Calculated properties

In experiments on unstrained TiSe (Pnma), the volume is 17.56 Å³/atom (diffraction).
Task: estimate the SevenNet-0 (machine-learned potential) result for TiSe (space group #62) (-3.6% biaxial strain in the (001) plane).
Answer: V/N 17.1 Å³ per atom

Q: What does r2SCAN give for CoPt₃GeSi₃ (space group #6)?
A: The formation energy per atom is -0.58 eV/atom.